When SnFe3 (P63/mmc) is measured, the ordered moment is 2.27 μB (single crystal, for Fe, 2 K, SQUID saturation magnetisation per Fe). We ran DFT (LDA) on SnFe3 (Pm-3m) and found that its density of states within about 0.2 eV of the Fermi level is 0.994 states/eV per atom, its mean Fermi velocity is 2.255 10⁵ m/s, its spin polarisation near the Fermi level is -55.76 % and its largest spin moment on one atom is 2.163 μB.
We ran PBEsol+SOC on an O substitutional on Br in hexagonal LaBr3 (x_O = 16.7%) and found that its net spin moment of the cell is 0.987 μB, its largest spin moment on one atom is 0.343 μB and its largest orbital moment on one atom, in size is 0.036 μB.
When In substituting for Nb in β-Nb2C (P-31m) (1 in 18) is calculated with SCAN+rVV10 (remark: doubtful: it includes the strain energy of another functional's geometry), the substitution energy is 3.15 eV.
Measurements on CaF2 (Fm-3m) find a = 5.46 Å (host lattice for dilute Eu2+ doping). When alpha-CaF2 is calculated with DFT-r2SCAN, the lattice constant a is 5.439 Å.
We ran SevenNet-0 (machine-learned potential) on HgZn5Cd2S2Te6 (Amm2) and found that its shear modulus (Hill average) is 13.01 GPa, its Young's modulus (Hill average) is 35.38 GPa, its highest zone-centre vibration of the computed cell is 233.6 cm⁻¹, its energy of mixing from CdHg3STe3 and CdZn3STe3 in the Pmm2 structure is -0.622 meV/atom, its Poisson's ratio (Hill average) is 0.360 and its longitudinal speed of sound in a polycrystal is 3.264 km/s.
We ran AM05 on an Ir substitutional on Ru (14-fold site) in Ru3Nb2Ca (P4/mmm) (substitution level 1/12) and found that its density of states within about 0.4 eV of the Fermi level is 0.797 states/eV per atom.
When a 2D slab of SnInSe3 is calculated with DFT-r2SCAN, the electron affinity is 4.74 eV.
We ran MACE-MPA-0+D3(BJ) (machine-learned potential) on Y6S3Te5Se (Cm) and found that its volume is 29.4 Å³/atom.
We ran DFT-r2SCAN on a neutral In self-interstitial in In3AgPtIrY3 (P3) (27-atom supercell) and found that its largest shift of a host atom is 3.220 Å.
When NiIrY2 (Fm-3m) is calculated with mBEEF, the density of states within about 0.4 eV of the Fermi level is 0.539 states/eV per atom.
We ran DFT-HSE06 on Cu3CaSi4O12 (Im-3) and found that its bulk modulus is 279 GPa.
We ran DFT-r2SCAN on the (010) surface of LiMnF4 (P21/c) (4.6 Å film) and found that its electron affinity is 5.22 eV.